Computed values

formula  space group  case  theory  result  observed
cubic SRO  Pm$\bar{3}$m  -  DFT (PBE)  DOS near E$_F$ (about ±0.2 eV) 0.466 states/eV per atom; spin polarisation in the vicinity of the Fermi level -0.82 %; highest spin magnetic moment among all atomic sites 1.232 Bohr magnetons  SrRuO3 (perovskite, Pnma): ordered moment = 1.4 μB (for Ru, neutron diffraction)
Sr$_2$Fe$_2$OS$_2$F$_2$  I4/mmm  -  DFT (PBEsol)  DOS near E$_F$ (about ±0.2 eV) 0.521 states/eV per atom; spin polarisation in the vicinity of the Fermi level -28.23 %; highest spin magnetic moment among all atomic sites 2.913 Bohr magnetons  ordered moment = 3.3 μB (for Fe, 12 K, neutron powder diffraction)
TiSSe  -  2D slab, -1.5% uniaxial strain in its plane, at right angles to a shortest lattice vector  RPBE  DOS near E$_F$ (about ±0.2 eV) 0.216 states/eV per atom; energy relative to the unstrained structure 2.169 meV/atom; uniaxial stress (tension positive) -0.947 N/m  -
PdPtGe  Pm  -1.6% biaxial strain in the (010) plane  DFT (PBE)  DOS near E$_F$ (about ±0.2 eV) 0.243 states/eV per atom; energy relative to the unstrained structure 2.528 meV/atom; average in-plane stress (tensile positive) -1.805 GPa  -